Calculated properties

Ag1 Au2 I8 Li1 [P-1] / PBE+D3(BJ) / lattice constant a 4.317 Å / lattice constant b 7.113 Å / lattice constant c 12.62 Å / density 6.542 g/cm³ / mean distance to the nearest neighbour 2.715 Å
Ag4 In6 Rb1 [P-6m2], at 2 GPa / r2SCAN / lattice constant a 8.109 Å / lattice constant c 4.526 Å / density 7.769 g/cm³ / mean distance to the nearest neighbour 2.930 Å / shortest distance from In to its first shell of neighbours 2.840 Å / longest distance from In to its first shell of neighbours 3.608 Å
lead metastannate [Amm2], -2% uniaxial strain along [001] / PBE / lattice constant a 4.138 Å / lattice constant b 5.881 Å / lattice constant c 5.792 Å / density 8.811 g/cm³ / mean distance to the nearest neighbour 2.116 Å / shortest distance from Sn to its first shell of neighbours 2.033 Å [experiment: unstrained PbSnO3 (phase not stated): density = 8.1 g/cm³]
Cd1 Mo1 O6 Te1 [P-421m], +2.4% biaxial strain in the (001) plane / rev-vdW-DF2 / lattice constant a 5.428 Å / lattice constant c 8.908 Å / density 5.466 g/cm³ / mean distance to the nearest neighbour 1.883 Å / shortest distance from Mo to its first shell of neighbours 1.728 Å / longest distance from Mo to its first shell of neighbours 1.883 Å [experiment: unstrained Cd1 Mo1 O6 Te1 (tetragonal, P-421m): density = 5.682 g/cm³ (calculated from X-ray cell); unstrained Cd1 Mo1 O6 Te1 (P-421m): a = 5.286, c = 9.066 Å (293 K, diffraction)]
antifluorite dipotassium sulfide / PBE / lattice constant a 7.467 Å / density 1.759 g/cm³ / mean distance to the nearest neighbour 3.233 Å [experiment: a = 7.39 Å (fluorite, X-ray diffraction), density = 1.74 g/cm³ (cubic, 298 K)]
dimolybdenum carbide [Pbcn], at 7.5 GPa / LDA / lattice constant a 4.658 Å / lattice constant b 5.922 Å / lattice constant c 5.111 Å / density 9.607 g/cm³ / mean distance to the nearest neighbour 2.063 Å / shortest distance from C to its first shell of neighbours 2.063 Å [experiment: Mo2C (orthorhombic beta phase, Pbcn): a = 4.733, b = 6.029, c = 5.205 Å (300 K, Pbcn setting, powder XRD, on the paper's own axes); Mo2C (orthorhombic, Pbcn) at ambient pressure: density = 9.18 g/cm³ (298 K)]
2H beta-gallium(II) selenide / PBE+D3(BJ) / lattice constant a 3.770 Å / lattice constant c 15.94 Å / density 5.033 g/cm³ / mean distance to the nearest neighbour 2.460 Å / shortest distance from Ga to its first shell of neighbours 2.443 Å / longest distance from Ga to its first shell of neighbours 2.476 Å [experiment: a = 3.75 Å (β), density = 5.03 g/cm³ (hexagonal)]
Ba2VFeO5 [Cc] / PBE+U / lattice constant a 16.92 Å / lattice constant b 5.905 Å / lattice constant c 5.814 Å / β of the conventional cell 110.1 °
Mo2 S8 V1 W1 [Pmm2], -1.5% biaxial strain in the (100) plane / PBE+D3(BJ) / lattice constant a 3.164 Å / lattice constant b 11.68 Å / lattice constant c 5.380 Å / density 5.704 g/cm³ / mean distance to the nearest neighbour 2.367 Å / shortest distance from S to its first shell of neighbours 2.341 Å
Ag2I3 [R-3c], at 2 GPa / PBE / lattice constant a 7.347 Å / lattice constant c 19.91 Å / density 6.383 g/cm³ / mean distance to the nearest neighbour 2.931 Å / shortest distance from Ag to its first shell of neighbours 2.931 Å / longest distance from Ag to its first shell of neighbours 2.968 Å
siderite (ferrous carbonate), spins alternating (0001) planes / PBEsol / lattice constant a 4.662 Å / lattice constant c 14.98 Å / density 4.094 g/cm³ / mean distance to the nearest neighbour 1.457 Å [experiment: FeCO3 (calcite type, R-3c): density = 3.96 g/cm³; FeCO3 (siderite, R-3c): a = 4.689, c = 15.373 Å]
Pb6 Se7 Zn1 [R-3m], +2.4% uniaxial strain along [0001] / PBEsol / lattice constant a 4.187 Å / lattice constant c 74.54 Å / density 8.193 g/cm³ / mean distance to the nearest neighbour 2.978 Å / shortest distance from Zn to its first shell of neighbours 2.761 Å / longest distance from Zn to its first shell of neighbours 2.761 Å
C1 O1 Zn3 [R32] / rev-vdW-DF2 / lattice constant a 5.472 Å / lattice constant c 16.26 Å / density 5.298 g/cm³ / mean distance to the nearest neighbour 1.952 Å
KNaGa2Te4 [I422], +1% uniaxial strain along [110] / PBEsol / lattice constant a 8.314 Å / lattice constant c 6.832 Å / density 5.007 g/cm³ / mean distance to the nearest neighbour 2.843 Å / shortest distance from Ga to its first shell of neighbours 2.651 Å / longest distance from Ga to its first shell of neighbours 2.655 Å
La6 Ni6 P17 [I-43m] / PBE / lattice constant a 10.19 Å [experiment: a = 10.169 Å (X-ray diffraction)]
N2 Ta1 V1 [Pmm2] / PBE / lattice constant a 2.789 Å / lattice constant b 2.870 Å / lattice constant c 4.924 Å / density 10.95 g/cm³ / mean distance to the nearest neighbour 2.146 Å / shortest distance from N to its first shell of neighbours 2.133 Å
Ba2 O6 Sn1 Ti1 [P4/mmm], at 3 GPa / PBEsol / lattice constant a 5.691 Å / lattice constant c 4.041 Å / density 6.818 g/cm³ / mean distance to the nearest neighbour 2.156 Å / mean distance from the Ba site to its 12 nearest neighbours 2.850 Å
ThCr2Si2-type BaRu2As2 / PBE / lattice constant a 4.195 Å / lattice constant c 12.33 Å / density 7.489 g/cm³ / mean distance to the nearest neighbour 2.648 Å / shortest distance from Ba to its first shell of neighbours 3.491 Å / longest distance from Ba to its first shell of neighbours 4.324 Å [experiment: a = 4.152, c = 12.25 Å (ThCr2Si2-type tetragonal, 300 K, powder XRD)]
Ge4 Hf1 O16 Si2 Sn1 [Cm], -3% biaxial strain in the (100) plane / r2SCAN / lattice constant a 9.158 Å / lattice constant b 5.644 Å / lattice constant c 9.665 Å / density 6.703 g/cm³ / mean distance to the nearest neighbour 1.833 Å / shortest distance from Ge to its first shell of neighbours 1.847 Å
MgGeO2 [Amm2], at 10 GPa / PBEsol / lattice constant a 2.936 Å / lattice constant b 3.039 Å / lattice constant c 9.450 Å / density 5.078 g/cm³ / mean distance to the nearest neighbour 1.962 Å / shortest distance from Ge to its first shell of neighbours 1.920 Å
zirconium oxysulfide [P-4m2], at 5 GPa / PBEsol / lattice constant a 3.769 Å / density 4.576 g/cm³ / mean distance to the nearest neighbour 2.200 Å / shortest distance from Zr to its first shell of neighbours 2.041 Å / longest distance from Zr to its first shell of neighbours 2.359 Å / change in volume -11.00 % [experiment: ZrOS (cubic, P213) at ambient pressure: density = 4.87 g/cm³]
Cd1 Mg3 O6 Zn2 [Cm], -1.5% uniaxial strain along [010] / PBEsol / lattice constant a 17.42 Å / lattice constant b 3.258 Å / lattice constant c 5.273 Å / density 4.574 g/cm³ / mean distance to the nearest neighbour 1.982 Å / shortest distance from Zn to its first shell of neighbours 1.960 Å
KNbO3 [Pm-3m] / PBEsol / lattice constant a 3.985 Å / density 4.724 g/cm³ / mean distance to the nearest neighbour 2.157 Å / shortest distance from K to its first shell of neighbours 2.818 Å / longest distance from K to its first shell of neighbours 2.818 Å [experiment: a = 4.007 Å (cubic perovskite), density = 4.634 g/cm³ (cubic perovskite, calculated from crystal structure)]
Be3 O3 S1 Zn1 [Pm] / PBEsol / lattice constant a 4.850 Å / lattice constant b 2.990 Å / lattice constant c 5.484 Å / density 3.603 g/cm³ / mean distance to the nearest neighbour 1.722 Å / β of the conventional cell 92.06 °